First-principles data

Sr2CeNpAs4 (space group P2/m, no. 10) by r2SCAN+rVV10 → Np spin moment magnitude (with SOC) 2.98 Bohr magnetons
Ce4C4Br3 (space group P-1, no. 2) by DFT (r2SCAN) → closest C–C contact distance 1.31 angstrom, d_NN(Ce–C) 2.34 angstrom, d_NN(Ce–Br) 2.94 angstrom
K4P3 (space group Cmcm, no. 63) by r2SCAN+rVV10 → N_3p(E_F) of P in states/(eV·P atom) 0.57
Cu2Au4Ga (space group I4/mmm) by DFT (r2SCAN) → reflectivity at 450 nm 54 %, reflectivity at 550 nm 65 %, reflectivity at 633 nm 69 %, reflectivity at 650 nm 71 %
Co7Pt (space group Fm-3m, no. 225) by DFT (r2SCAN) → reflectivity at 450 nm 61 %, reflectivity at 550 nm 62 %, reflectivity at 633 nm 63 %, reflectivity at 650 nm 64 %
Cu2O(SO4) (space group C2/m, no. 12) by DFT (r2SCAN) → volume 11.9 Å3/atom [experimental value: volume = 11.94 Å³/atom (diffraction)]
LaCrMnC2 (space group I-4m2) by DFT (r2SCAN) → volume 13.2 Å3/atom
ordered Mg0.5Zn0.5Ag (space group Imm2, no. 44) by DFT (r2SCAN) → ε_1 at 633 nm -17, imaginary permittivity ε″ at 633 nm 14
Ra3As2S8 (space group P-3m1, no. 164) by r2SCAN+rVV10 → d_NN(As–S) 2.14 angstrom, d_NN(Ra–S) 3.13 angstrom
eveite (Mn2(AsO4)(OH)) by r2SCAN+U → distance to the convex hull 0.0 meV per atom, crystal density 3.74 g/cm3 [experimental value: density = 3.76 g/cm³ (eveite, measured specific gravity)]
MgTa5C6 (space group C2/m) by DFT (r2SCAN) → mean Bader atomic volume of magnesium 4.5 Å³, mean Bader atomic volume of tantalum 10.7 Å³, mean Bader atomic volume of carbon 12.5 Å³
CaVP2O7 (space group P-1, no. 2) by hybrid DFT (HSE06) → computed E_gap 4.23 eV
MnFeGe (space group Pnma, no. 62) by DFT (r2SCAN) → d ln M/d ln V 0.59, bulk modulus B 139 GPa
Ba5H(BO3)3 (space group C2221, no. 20) by DFT (r2SCAN) → computed E_g (direct) 4.19 eV
Cs2TeF6 (space group P-3m1) by r2SCAN shifted to the HSE06 gap → refractive index extrapolated to infinite wavelength 1.63, high-frequency relative permittivity 2.67, n at 589 nm 1.66, optical anisotropy Δn in the long-wavelength limit 0.015, birefringence value (Δn) at λ = 589 nm 0.011, ν_d 33
(NH3OH)Cl (space group P21/c, no. 14) by r2SCAN+rVV10 → Bader partial charge averaged over N sites -0.62 e, Bader partial charge averaged over H sites 0.53 e, Bader partial charge averaged over Cl sites -0.73 e, Bader partial charge averaged over O sites -0.76 e